Crystal	Symmetry	System	expt.	Method	Result
tetragonal Ta7O15	I-4m2, no. 119	-	-	r2SCAN+rVV10	ratio of the second-greatest to the greatest of the three principal plasma energies 1
monoclinic TlGeI2Cl	Cc, no. 9	-	-	HSE06 hybrid DFT	calculated least direct gap 1.31 eV
monoclinic WAlO4	C2/m, no. 12	gap: HSE06, wavelength: 589, thickness: 500	-	r2SCAN with spin-orbit coupling, by independent particles and with the shift to HSE06's gap	spread of the onset of absorption between polarisations with spin-orbit coupling 1.43 eV; absorption coefficient at 589 nm with spin-orbit coupling 0.00 per μm; limiting solar efficiency of a film 500 nm thick with spin-orbit coupling 11.8 %; electronic permittivity by independent particles with spin-orbit coupling 5.36
K2AuScI6	P4/mmm	-	-	r2SCAN+rVV10	hole mass in the heaviest direction 1.37 mₑ; holes' distance to the next band at their edge 0.75 eV; electrons' least distance to the next band, among the states near their edge 0.75 eV; holes' least distance to the next band, among the states near their edge 0.64 eV
rhombohedral HfMgAs2	R-3m, no. 166	-	-	r2SCAN meta-GGA	calculated band gap 0.00 eV
hexagonal LiNaO2	P6_3/mmc, no. 194	-	-	HSE06 hybrid DFT	calculated least direct gap 3.74 eV
double perovskite InNaCs2F6	-	-	volume = 17.65 Å³/atom (diffraction)	r2SCAN+rVV10	volume 17.1 Å³ per atom
tetragonal SnSrBaO4	I4mm, no. 107	-	-	HSE06 hybrid DFT	calculated least direct gap 4.85 eV; calculated band gap with spin-orbit coupling 4.51 eV; density 6.21 g/cm³; energy above competing phases 16 meV/atom